Task: estimate the an independent-particle absorption spectrum (r2SCAN, shifted to HSE06's gap) result for monoclinic tin niobate (space group C2/c).
Answer: 589 nm birefringence 0.331, index of refraction n for 589 nm light 2.62 and computed absorption onset offset E_onset − E_g 0.13 eV

Task: estimate the r2SCAN+rVV10 result for SnBr2 (space group P-3m1).
Answer: E_form -0.78 eV per atom
As measured, SnBr2 (Pnma) has a formation enthalpy of -63.6 kcal/mol (single crystal, 298 K).

Q: What does DFT (r2SCAN) give for hexagonal Zr₂MgC (space group P6₃/mmc)?
A: The largest local moment is 0.02 μB, the μ_0M_s is 0.02 T and the magnitude of the spin polarisation P at the Fermi energy is 17 %.

Q: What does rev-vdW-DF2 give for tetragonal Cu₂Ca₃O₄Br₂ (space group I4/mmm)?
A: The E_form is -2.02 eV per atom.

Task: estimate the DFT (r2SCAN) result for tetragonal InTlSiTe₄ (space group I4̄).
Answer: density ρ 5.58 g/cm^3, decomposition energy ΔE_d (compound minus competing phases) 26 meV/atom and E_coh 2.90 eV per atom

Q: What does DFT (r2SCAN) give for Li5Ti3Ge2B5O20 (space group Cmcm)?
A: The E_form is -2.52 eV per atom.

Task: estimate the DFT (r2SCAN) result for CaY2Zn4Ge2 (space group P-3m1).
Answer: density ρ 5.57 g/cm^3, decomposition energy ΔE_d (compound minus competing phases) 46 meV/atom, E_coh 3.25 eV per atom and density of states at the Fermi energy 0.60 per eV per atom

Task: estimate the DFT (r2SCAN) result for rhombohedral germanium(II) selenide.
Answer: hole effective mass in the heaviest direction 0.20 m₀, separation ΔE between the top valence band and the next lower band at the hole band edge 2.45 eV, smallest splitting between the lowest and next conduction bands near the conduction band minimum 0.58 eV and minimum energy spacing between the highest and second-highest valence bands near the band edge 2.33 eV

Q: What does DFT (r2SCAN) give for hexagonal Ir₃Sc₃GeP₂ (space group P6̄2m)?
A: The magnetic moment per atom is 0.00 μB/atom.

Task: estimate the rev-vdW-DF2 result for rhombohedral TlGeCl₃ (space group R3c).
Answer: magnetic moment per atom 0.00 μB/atom

Q: What does r2SCAN+rVV10 give for rhombohedral NaSn₂As₃O₁₂ (space group R3̄c)?
A: The density ρ is 4.25 g/cm^3, the decomposition energy ΔE_d (compound minus competing phases) is 11 meV/atom and the E_coh is 4.48 eV per atom.

Q: What does r2SCAN+rVV10 give for cubic lithium cobalt dioxide (space group Fd3̄m)?
A: The volume is 7.8 Å³ per atom.
In the lab, LiCoO2 (R-3m) shows a volume of 8.06 Å³/atom (diffraction).

Task: estimate the DFT (r2SCAN) result for rhombohedral lead hafnium oxide (space group R3c).
Answer: volume 14.2 Å³ per atom
As measured, PbHfO3 (Pbam) has a volume of 13.97 Å³/atom (diffraction).

Q: What does vdW-DF3-opt2 give for Ta2Se3S3 (space group P21/m)?
A: The volume is 20.0 Å³ per atom.

Task: estimate the DFT (r2SCAN) result for tetragonal NbCuNa₂S₄ (space group P4̄2m).
Answer: volume 32.8 Å³ per atom

Task: estimate the G₀W₀@HSE06 result for tetragonal ordered ZnSn₀.₅Ge₀.₅As₂ (space group I4̄) (start: HSE06).
Answer: minimum direct G0W0 band gap (HSE06 starting point) 1.04 eV and excess of the smallest direct quasiparticle bandgap over the fundamental one in one-shot GW from HSE06 0.00 eV

Q: What does rev-vdW-DF2 give for tetragonal Tl₂Na₂OBr₂ (space group I4/mmm)?
A: The E_form is -1.15 eV per atom.

Q: What does PBEsol, fully quasi-harmonic give for tetragonal MoNb₂Si₂ (space group P4/mbm)?
A: The mean linear thermal expansion coefficient at room temperature (full QHA, PBEsol) is 7.2 ppm/K.

Task: estimate the r2SCAN+rVV10 result for monoclinic Zn₂NaCl₅ (space group P2₁) (remark: without LO-TO splitting).
Answer: maximum zone-center phonon frequency (no LO-TO splitting) 334 cm-1

Task: estimate the DFT (r2SCAN) result for orthorhombic H₃OPbI₃ (space group Ama2).
Answer: density ρ 4.46 g/cm^3 and E_coh 2.75 eV per atom

Task: estimate the DFT (PBEsol) result for LaGaSb2 (space group C2221).
Answer: Allen–Dynes logarithmic average frequency 11.0 meV and λ⟨ω²⟩ 66 meV²

Q: What does DFT (PBE) give for hexagonal Re₃Ti₃Si₂P (space group P6̄2m)?
A: The magnetic moment per atom is 0.00 μB/atom.

Q: What does DD-r2SCANH with spin-orbit coupling give for spinel zinc gallium oxide (space group Fd3̄m)?
A: The computed electronic band gap is 5.64 eV.

Task: estimate the r2SCAN, of the electrons alone, at long wavelengths result for orthorhombic AuLaO₃ (space group Pnma).
Answer: refractive index n 2.377 and double refraction 0.353

Q: What does hybrid DFT (HSE06) give for PbBiVO5 (space group P-1)?
A: The computed electronic band gap is 4.00 eV.

Task: estimate the DFT (r2SCAN) result for LiBeAs (space group P4/nmm).
Answer: high-frequency dielectric constant ε_∞ 8.08, lowest zone-centre optical mode frequency 123 cm-1, maximum phonon frequency ω_max at Γ (with NAC) 571 cm-1, frequency of the softest polar mode 214 cm-1 and static birefringence 0.69

Q: What does hybrid DFT (HSE06) give for CsHfIO6 (space group Imma)?
A: The computed electronic band gap is 2.68 eV.

Task: estimate the r2SCAN+rVV10 result for cubic MgSb₂Se₄ (space group Fd3̄m).
Answer: hole effective mass in the heaviest direction 0.65 m₀, separation ΔE between the top valence band and the next lower band at the hole band edge 0.00 eV, smallest splitting between the lowest and next conduction bands near the conduction band minimum 0.23 eV, minimum energy spacing between the highest and second-highest valence bands near the band edge 0.00 eV and mean effective mass m* of the heavier charge carrier 0.65 m₀

Q: What does DFT (r2SCAN) give for hexagonal RhAlO₃ (space group P6₃/mmc) (temperature: 300, grain: 20)?
A: The 4-phonon to total scattering rate ratio for heat-carrying modes (phonon BTE, r2SCAN, 300 K) is 2 % and the phonon mean-free-path at a normalised accumulated thermal conductivity of 0.5 at room temperature (Peierls–Boltzmann equation, r²SCAN) is 107.8 nm.

Task: estimate the hybrid DFT (HSE06) result for monoclinic VTlO₂F₂ (space group P2₁).
Answer: computed direct gap E_g^dir 2.84 eV and computed electronic band gap E_g with SOC included 2.61 eV

Task: estimate the DFT (r2SCAN) result for hexagonal GaBaSi (space group P6/mmm).
Answer: magnetic moment per atom 0.00 μB/atom

Task: estimate the DFT (PBEsol) result for monoclinic Pd₅ScH₄ (space group C2).
Answer: electrical resistivity due to phonon scattering at room temperature along the least resistive direction 14.55 μΩ·cm, ratio of the resistivity along the least conductive direction to that along the most conductive 2.08, resistivity due to phonon scattering at 77 K, calculated with Ziman's formula 3.62 μΩ·cm, temperature coefficient of resistivity (TCR) due to electron-phonon scattering at room temperature 0.399 % per K, electron momentum relaxation time at room temperature (Drude model) 18.1 fs and plasma frequency (PBEsol) 3.68 eV